Calculated properties

* wurtzite GaP (P63mc), B substituting for Ga, 1 in 18: HSE06+SOC calculated largest spacing between adjacent energy levels near the Fermi level 2.116 eV, calculated HOMO-LUMO energy gap ΔE$_{HL}$ 2.116 eV; vs experiment: GaP (P63mc): band gap = 2.19 eV (nanostructure, film, 10 K, photoluminescence excitation)
* wurtzite CdTe (P6$_{3}$mc, hexagonal), Cd-site Sn, 1/18 substitution: PBEsol+D3(BJ) calculated largest spacing between adjacent energy levels near the Fermi level 0.337 eV, calculated HOMO-LUMO energy gap ΔE$_{HL}$ 0.337 eV; vs experiment: CdTe (P63mc): band gap = 1.47 eV (film, UV-Vis absorption)
* As$_{2}$Se$_{3}$ (C2/m, monoclinic), As-site Te (6-fold site), 1/12 substitution: r2SCAN+rVV10 calculated largest spacing between adjacent energy levels near the Fermi level 0.581 eV, calculated HOMO-LUMO energy gap ΔE$_{HL}$ 0.000 eV; vs experiment: As2Se3 (P21/c): band gap = 1.99 eV (an indirect gap, at 10 K, by electroabsorption, on a single crystal)
* S$_{6}$TeZn$_{7}$ (Cm, monoclinic): PBEsol+D3(BJ) calculated largest spacing between adjacent energy levels near the Fermi level 0.934 eV, calculated HOMO-LUMO energy gap ΔE$_{HL}$ 0.934 eV